DFT results

We ran PET-MAD-S 1.6 (machine-learned potential) on Al4P2AsSb (Cm) and found that its lowest optical phonon at the zone centre (negative if imaginary) is 69.86 cm⁻¹. We ran SevenNet-l3i5 (machine-learned potential) on tetragonal MnCoPd₃Ni₃ (P4̄m2) and found that its lowest optical phonon at the zone centre (negative if imaginary) is 93.01 cm⁻¹. When HfSSe (P3m1) (-2.4% biaxial strain in the (0001) plane) is calculated with rev-vdW-DF2, the lowest optical phonon at the zone centre (negative if imaginary) is 105.0 cm⁻¹. We ran DFT-PBE on tetragonal ordered KBr₀.₅I₀.₅ (P4/mmm) (+4.5% shear deformation between [100] and [001]) and found that its lowest optical phonon at the zone centre (negative if imaginary) is 25.44 cm⁻¹ and its mean electronic relative permittivity is 3.025. When trigonal Cr₂WMoN₄ (P3m1) is calculated with SevenNet-l3i5 (machine-learned potential), the lowest optical phonon at the zone centre (negative if imaginary) is 52.65 cm⁻¹. When CuAu-ordered GaSb₀.₅As₀.₅ (P4̄m2) (+2.25% equibiaxial strain in (100)) is calculated with DFT-PBEsol, the lowest optical phonon at the zone centre (negative if imaginary) is 62.18 cm⁻¹. When monoclinic ordered AlP₀.₇₅As₀.₂₅ (Cm) is calculated with GFN1-xTB (tight binding), the lowest optical phonon at the zone centre (negative if imaginary) is 73.15 cm⁻¹. When chalcopyrite ZnSnAs2 (I-42d) is calculated with DFT-PBEsol, the lowest optical phonon at the zone centre (negative if imaginary) is 58.59 cm⁻¹. When orthorhombic InAu₂Sb₃ (Imm2) is calculated with PET-MAD-S 1.6 (machine-learned potential), the lowest optical phonon at the zone centre (negative if imaginary) is 27.17 cm⁻¹. When LiC (Immm) (+3% biaxial strain in the (001) plane) is calculated with PBE+D3(BJ), the lowest optical phonon at the zone centre (negative if imaginary) is 304.0 cm⁻¹. When hcp Hf (P6₃/mmc) (+1.5% equibiaxial strain in (101̄0)) is calculated with PET-OMAD-S (machine-learned potential), the lowest optical phonon at the zone centre (negative if imaginary) is 72.88 cm⁻¹. We ran MACE-MPA-0 (machine-learned potential) on cubic GdAg₃B (Pm3̄m) and found that its lowest optical phonon at the zone centre (negative if imaginary) is -63.57 cm⁻¹. We ran DFT-PBE on fluorite CeO₂ (+3% shear deformation between [110] and [001]) and found that its lowest optical phonon at the zone centre (negative if imaginary) is 249.8 cm⁻¹, its mean electronic relative permittivity is 7.932 and its long-wavelength refractive index (mean over directions) is 2.816. Measurements on unstrained CeO2 (fluorite, Fm-3m) find an electronic permittivity of 5.31 and a refractive index of 2.1 (visible). We ran DFT-PBEsol on alpha-Ga2O3 (R-3c) (+2.4% biaxial strain in the (0001) plane) and found that its lowest optical phonon at the zone centre (negative if imaginary) is 145.4 cm⁻¹, its mean electronic relative permittivity is 4.624, its long-wavelength refractive index (mean over directions) is 2.150 and its birefringence (extraordinary less ordinary index) is -0.058. Measurements on Ga2O3 (R-3c) find a refractive index of 2.01 (film, 269 nm, at 633 nm, spectroscopic ellipsometry). Measurements on unstrained Ga2O3 (α, corundum, R-3c) find an electronic permittivity of 3.69. When ZnPtAs2 (R3m) is calculated with MACE-MPA-0 (machine-learned potential), the lowest optical phonon at the zone centre (negative if imaginary) is 37.47 cm⁻¹. We ran DFT-PBE on chalcopyrite MgSiP₂ (+1.5% equibiaxial strain in (001)) and found that its lowest optical phonon at the zone centre (negative if imaginary) is 125.1 cm⁻¹. When hexagonal Zr₂N₂S (P6₃/mmc) (-1.5% uniaxial strain parallel to [11̄00]) is calculated with DFT-r2SCAN, the lowest optical phonon at the zone centre (negative if imaginary) is 68.19 cm⁻¹, the mean electronic relative permittivity is 8.606 and the long-wavelength refractive index (mean over directions) is 2.934. When trigonal B₂NP (P3m1) (-0.5% uniaxial strain parallel to [11̄00]) is calculated with DFT-PBEsol, the lowest optical phonon at the zone centre (negative if imaginary) is 266.1 cm⁻¹. We ran DFT-PBE on wurtzite AlN (P6₃mc) (+1.5% (0001) biaxial strain, out-of-plane dimension fixed) and found that its lowest optical phonon at the zone centre (negative if imaginary) is 240.0 cm⁻¹ and its mean electronic relative permittivity is 4.603. In experiments on unstrained AlN (P63mc), the electronic permittivity is 4.6. We ran DFT-PBEsol on calcite-type FeBO₃ (remark: not the ground state) and found that its lowest optical phonon at the zone centre (negative if imaginary) is 195.8 cm⁻¹. When tetragonal Cu₂NI (I4̄m2) is calculated with PET-MAD-S 1.6 (machine-learned potential), the lowest optical phonon at the zone centre (negative if imaginary) is 27.22 cm⁻¹. When orthorhombic ScSbO₄ (Cmmm) (+1.8% shear deformation between [001] and [010]) is calculated with DFT-PBE, the lowest optical phonon at the zone centre (negative if imaginary) is 119.9 cm⁻¹ and the mean electronic relative permittivity is 4.575. When orthorhombic Hf₂ZrVO₈ (Pmm2) is calculated with PET-OMat-S (machine-learned potential), the lowest optical phonon at the zone centre (negative if imaginary) is -92.73 cm⁻¹. When CaSrCrBiSe6 (F-43m) is calculated with SevenNet-l3i5 (machine-learned potential), the lowest optical phonon at the zone centre (negative if imaginary) is -137.8 cm⁻¹.